DFT results

Formula  Symmetry  Case  Functional  Remark  Result  measured
PtNi2CuGa4  P4mm  -  HSE06 hybrid DFT  -  E_form -0.39 eV per atom  -
HfW2Se8  P-3m1  -  rev-vdW-DF2  doubtful: the cell is unstable against strain in DFT  elastic constant C11 -30.06 GPa; elastic constant C12 145.8 GPa; elastic constant C13 16.47 GPa; elastic constant C33 22.43 GPa; elastic constant C44 -59.25 GPa  -
CaO7SrV2  C2, No. 5  -  GGA-PBEsol  -  transverse wave speed cT in a polycrystalline solid 2.805 km s⁻¹; Debye temperature from elastic wave velocities 377.2 K  -
Cd2MgS5Sn2  R-3m, No. 166  -  HSE06 hybrid DFT  -  conduction-band effective mass 0.23 m_0  -
Hf2S4SnTe2  P3m1, No. 156  biaxial ε∥ = -0.8%, (0001) plane  r²SCAN+D3(BJ)  -  lattice strain perpendicular to the (0001) planes 0.422 %  -
Ni3Sn  I4/mmm  -  GGA-PBEsol  -  volume 12.4 Å³/atom  Ni3Sn (Fm-3m): volume = 13.37 Å³/atom (diffraction)
GeSi5  P2/c  -  GGA-PBEsol  -  volume 20.4 Å³/atom  -
Y3NiIn5  P-62m  -  MACE-MPA-0 (machine-learned potential)  -  Hill-averaged shear modulus GH 33.39 GPa; aggregate Young's modulus Y (VRH) 85.04 GPa; elastic constant C11 101.0 GPa; elastic constant C12 37.53 GPa; elastic constant C13 52.02 GPa; elastic constant C33 78.74 GPa  -
AgInSeTe  P1, No. 1  P1 ordering, 58% unlike pairs  vdW-DF  doubtful: it includes the strain energy of another functional's geometry  energy per atom referenced to the I212121 atomic arrangement 0.101 meV/atom  -
AgCu2  Cmcm  -  HSE06 hybrid DFT  -  density of states within about 0.2 eV of the Fermi energy 0.245 states/eV per atom  -
Co4MgSc2Zn  Amm2, No. 38  -  DFT-LDA  -  density of states within about 0.2 eV of the Fermi energy 0.813 states/eV per atom  -
Sc2Se6Sn3  P-31m, No. 162  -  GGA-PBEsol  -  volume 26.8 Å³/atom  -
AlB2Mn2 MAB phase  -  -  PBEsol+DMFT  -  maximum long-time d-shell magnetic moment in the paramagnetic phase 0.454 μB; max. d-shell μ_inst 1.858 μB; m*/m_band 1.613  -
Mg3S6Te2Zn5  P3m1, No. 156  -  r2SCAN meta-GGA  -  conduction-band effective mass 0.24 m_0  -
Pb4SSe3  R-3m  -  DFT-LDA  doubtful: it includes the strain energy of another functional's geometry  E_form -0.53 eV per atom  -
Al3Ni2Ru  P-3m1, No. 164  -  r2SCAN meta-GGA  -  volume 12.3 Å³/atom  -
NiPtSi2  Pm, No. 6  biaxial ε∥ = -0.8%, (001) plane  AM05  -  density of states within about 0.4 eV of the Fermi energy 0.297 states/eV per atom  -
Hg5S2Te4Zn  P3m1, No. 156  -  r2SCAN meta-GGA  -  volume 31.1 Å³/atom  -
Mg2CdS2Te  Cmc21  +3% biaxial strain in the (001) plane  r²SCANh  -  theoretical direct gap Eg,dir 3.124 eV  -
Fe2PdTi3  P4/mmm, No. 123  -  SG4  -  incompressibility 192 GPa  -
Pt3Ge  Imma  -  PET-OMat-S (machine-learned potential)  -  E_form -0.31 eV per atom  -
KTO  Pm-3m, No. 221  relaxed from Pm-3m  GGA-PBEsol  -  Hill-averaged shear modulus GH 129.0 GPa; aggregate Young's modulus Y (VRH) 319.6 GPa; elastic constant C11 455.7 GPa; elastic constant C12 78.12 GPa; elastic constant C44 99.50 GPa  shear modulus = 124 GPa, Young's modulus = 316 GPa, C11 = 434.4 GPa (cubic perovskite, single crystal, Brillouin scattering), C12 = 103 GPa (cubic, single crystal, 298 K), C44 = 107.1 GPa
L10 iron platinum  P4/mmm, No. 123  -  PET-OMat-S (machine-learned potential)  -  volume 14.0 Å³/atom  volume = 13.80 Å³/atom (diffraction)
AgSc2  I4/mmm, No. 139  -  PET-OMat-S (machine-learned potential)  -  E_form -0.16 eV per atom  -
Al2Cu3Zn  P4/mmm, No. 123  -  GGA-PBEsol  -  density of states within about 0.2 eV of the Fermi energy 0.217 states/eV per atom; relative total energy (Immm phase taken as zero) 4.06 meV/atom  -
Bi2CsNaO12Ti4  Amm2, No. 38  biaxial ε∥ = -1.5%, (001) plane  DD-RSH-CAM  -  theoretical direct gap Eg,dir 5.267 eV  -
Hf5TaVC3  P3m1  at 3 GPa  r2SCAN meta-GGA  -  magnetization M 0.18 μB per atom  -
Bi4O9Y2  C2/m, No. 12  -  r2SCAN meta-GGA  -  E_form -2.14 eV per atom  -
HfNiO6Sr2  P4/mmm, No. 123  biaxial ε∥ = -1.5%, (110) plane  GGA-PBEsol  -  volume 12.1 Å³/atom  -
Ti4W5  I4/mmm, No. 139  under uniaxial strain of +3.6% in the [100] direction  r2SCAN meta-GGA  -  c-axis length 3.128 Å; theoretical density 12.54 g/cm3; mean nearest-neighbour (NN) spacing 2.710 Å; minimum first-shell distance around W 2.693 Å; longest W–X distance (X = first-shell neighbor) 3.144 Å; ⟨ε⊥⟩ -1.112 %  -
GeSi  P63mc, No. 186  -  HSE06 hybrid DFT  -  theoretical density 3.926 g/cm3; mean nearest-neighbour (NN) spacing 2.398 Å; a-axis lattice constant 3.914 Å; c-axis length 12.84 Å; mean bond length between the Ge site and its 4 nearest neighbours 2.401 Å  -
scheelite-type lanthanum arsenate  -  in the LaSbO4 lattice  HSE06+BSE  doubtful  binding energy of the lowest zero-momentum exciton 0.794 eV; energy of the lowest optically active exciton 5.207 eV; BSE refractive index at 589 nm 1.948  -